With HSE, we obtain for a 2D form of HfSe2 (lattice fixed to that of HfS2) a calculated minimum direct band gap of 2.078 eV. Calculations on a 2D form of GeBiSbTe4 (under an in-plane biaxial strain of +2%) with r2SCAN+rVV10 (remark: doubtful: it includes the strain energy of another functional's geometry) yield an E(ε) − E(0) of 13.26 meV atom⁻¹. Calculations on ordered MoSSe0.5Te0.5 [P3m1] (uniaxially strained by -1% along [0001]) with PET-MAD-S 1.6+D3(BJ) (machine-learned potential) yield an average volume per atom of 19.9 Å3/atom. Calculations on PtNiSi [P6_3/mmc] (pressure: 7.5 GPa) with GGA-PBE yield an average volume per atom of 12.5 Å3/atom. With MACE-MPA-0 (machine-learned potential), we obtain for Ge3Sb2Se3Te3 [C2/m] (under biaxial strain of +0.8% in the (001) plane) an average volume per atom of 28.0 Å3/atom. Calculations on cubic SrTiO3 (under biaxial strain of +1.6% in the (001) plane) with PBE0 yield a calculated energy band gap of 3.99 eV. As measured, unstrained SrTiO3 (cubic perovskite, Pm-3m) has a band gap of 3.2 eV. Calculations on LaAlO3 [P3m1] with HSEsol yield a calculated energy band gap of 3.42 eV. In the lab, LaAlO3 (R-3c) shows a band gap of 5.6 eV (single crystal, optical measurement). Calculations on Ba2ScTaO6 [Pmm2] (uniaxially strained by +1.5% along [100]) with B3LYP yield a calculated energy band gap of 2.89 eV. Measurements on unstrained Ba2ScTaO6 (Fm-3m) find a band gap of 4.66 eV (powder, diffuse reflectance). Calculations on RuCoSi4 [R-3m] with GGA-PBE yield an average volume per atom of 14.0 Å3/atom. Calculations on Sr2AgGaO4 [P4/mmm] ([110]–[001] shear strain: +4.5%) with GGA-PBE yield a mean nearest-neighbor separation of 2.145 Å, a shortest Ga–neighbor distance in the first coordination shell of 1.924 Å and a longest Ga–neighbour distance in the first coordination sphere of 1.924 Å. With r²SCAN, we obtain for ScNbFe4 [P-6m2] a net spin moment of 1.21 Bohr magnetons per atom. Experimentally, Sc0.5Nb0.5Fe2 (alloy, P63/mmc) has a saturation moment per atom of 0.1433 μB (4 K, magnetometry). With PET-OMat-S (machine-learned potential), we obtain for GaB3SbAs3 [R3m] an E_form of 0.20 eV/atom. With PET-OMat-S (machine-learned potential), we obtain for ordered Sn0.25Ge0.25Si0.5O2 [P1] (+1.6% [001] uniaxial strain, lateral dimensions fixed) an E(ε) − E(0) of 1.637 meV atom⁻¹ and a uniaxial tensile stress (negative in compression) of 1.882 GPa. Calculations on MoIr [R-3m] with RPBE yield an E_form of -0.12 eV/atom. With GGA-PBE, we obtain for Ga6AlSb7 [R3m] (uniaxially strained by +1.6% along [0001]) an E(ε) − E(0) of 1.939 meV atom⁻¹ and a uniaxial tensile stress (negative in compression) of 1.365 GPa. With GGA-PBE, we obtain for SiIn [P6_3mc] a mean density of states in a window of roughly ±0.2 eV centred on EF of 0.518 states/eV per atom, an avg. Fermi velocity vF of 7.258 10⁵ m/s and an energy difference ΔE with respect to the I-4m2 phase of 56.09 meV atom⁻¹.